Calculated properties

formula; space group; functional; remark; result; measured
Nb7B4C4; Immm; r2SCAN+rVV10; -; volume 10.9 Å³ per atom; volume 10.91 Å³/atom (diffraction)
OsNa₂O₄; Cmmm; r²SCAN; -; "density 4.96 g/cm³; energy above competing phases 55 meV/atom; cohesive energy 4.56 eV/atom"; -
Al₆Be₃Ni₂La; P6/mmm; PBE; -; "density 4.05 g/cm³; energy above competing phases 60 meV/atom; cohesive energy 4.16 eV/atom; states at Fermi level 0.18 per eV per atom"; -
Sn₂TmLi; Cmcm; r²SCAN; 4f moments left out; net moment 0.00 μB per atom; -
InMg₃Sr₂; P6₃/mmc; r²SCAN; -; "width of the hyperbolic range of photon energy 0.00 eV; chroma C* 2; lightness L* 84; redness a* 1; yellowness b* -2; least plasma energy over polarisations 2.72 eV"; -
ZrAg₂SrF₈; I422; r²SCAN; -; net moment 0.00 μB per atom; -
Be₃NbZr₃Si₃; Amm2; r²SCAN; -; energy of formation -0.72 eV per atom; -
RbNaI₂O₆; R3; r²SCAN; -; energy of formation -0.96 eV per atom; -
Sc3Be8P8; P-3m1; r²SCAN; -; resistivity at 300 K 33.3 μΩ cm; -
normal spinel dimagnesium titanate; -; r²SCAN; -; net moment 0.00 μB per atom; -
K₄SeS; R-3m; r²SCAN; -; energy of formation -1.28 eV per atom; -
PtNiTa; I4mm; r²SCAN; -; volume 14.6 Å³ per atom; -
TiLi₂K₂Se₄; P2/c; r²SCAN; -; "highest vibration at Γ, without the longitudinal shift 402 cm⁻¹; frequency of the strongest Raman line 222 cm⁻¹; scattering efficiency of the strongest Raman line above 50 cm⁻¹ 713.9 10⁻⁹ per cm and steradian; scattering efficiency of all the Raman lines above 50 cm⁻¹, longitudinal ones aside 1736.8 10⁻⁹ per cm and steradian; share of the strongest Raman line in the area of all above 50 cm⁻¹, longitudinal ones aside 41 %"; -
P₂O₃S₂; Ccc2; r2SCAN+rVV10; -; volume 19.9 Å³ per atom; P2O3S2 (I-4c2): volume 19.88 Å³/atom (diffraction)
Hf2Zr2Nb3H; I-4m2; r²SCAN; -; volume 18.6 Å³ per atom; -
ThSi₄O₁₀; P4/ncc; r²SCAN; -; volume 15.3 Å³ per atom; -